DFT results

Crystal; Space group; Method; Remark; Result; experiment
Sc4AsS3; I4/mmm, #139; PET-OMAD-S (machine-learned potential); -; "modulus of rigidity (Hill average) 57.66 GPa; Hill-averaged Young's modulus 145.8 GPa; c11 250.7 GPa; c12 28.49 GPa; c13 29.13 GPa; c33 251.4 GPa"; -
WAlSe4; C2/m; DFT (PBEsol); -; "modulus of rigidity (Hill average) 38.22 GPa; Hill-averaged Young's modulus 95.66 GPa; Voigt-Reuss-Hill Poisson ratio ν_VRH 0.251; aggregate compressional wave velocity V_P 4.044 km/s; v_t (polycrystal) 2.330 km/s; Debye temperature from elastic constants 280.5 K"; -
CdPtH6; R-3, #148; WC; -; "modulus of rigidity (Hill average) 12.99 GPa; Hill-averaged Young's modulus 34.95 GPa; c11 66.44 GPa; c12 20.06 GPa; c13 19.81 GPa"; -
tin telluride; R3m, #160; DFT (PBEsol); -; "modulus of rigidity (Hill average) 29.99 GPa; Hill-averaged Young's modulus 73.60 GPa; E − E_rocksalt 0.020 meV/atom; Voigt-Reuss-Hill Poisson ratio ν_VRH 0.227; aggregate compressional wave velocity V_P 3.596 km/s; v_t (polycrystal) 2.137 km/s"; SnTe (Fm-3m): shear modulus = 19.7 GPa (ultrasonic pulse echo), Young's modulus = 51.2 GPa (ultrasonic pulse echo), Poisson's ratio = 0.267 (isotropic average of measured elastic constants), longitudinal speed of sound = 3250 m/s (ultrasonic pulse echo), transverse speed of sound = 1750 m/s (ultrasonic pulse echo)
CaAlSb; I4/mmm, #139; PET-OMAD-S (machine-learned potential); -; "modulus of rigidity (Hill average) 18.50 GPa; Hill-averaged Young's modulus 48.89 GPa; c11 78.41 GPa; c12 52.79 GPa; c13 14.95 GPa; c33 90.81 GPa"; -
Cs6OTe2; P-3m1; DFT (PBEsol); -; "modulus of rigidity (Hill average) 7.60 GPa; Hill-averaged Young's modulus 19.39 GPa; c11 28.06 GPa; c12 8.28 GPa; c13 8.51 GPa"; -
Ca6TiS8; Fm-3m; PET-OMat-S (machine-learned potential); -; "modulus of rigidity (Hill average) 33.97 GPa; Hill-averaged Young's modulus 83.59 GPa; c11 108.9 GPa; c12 23.09 GPa; c44 29.04 GPa; Voigt-Reuss-Hill Poisson ratio ν_VRH 0.231"; -
Hf2CSb; P63/mmc, #194; SevenNet-l3i5 (machine-learned potential); doubtful: it relaxed to a cell whose proportions differ from the given one's by over 8%; "modulus of rigidity (Hill average) 49.25 GPa; Hill-averaged Young's modulus 131.9 GPa; c11 204.5 GPa; c12 95.80 GPa; c13 104.5 GPa; c33 211.4 GPa"; -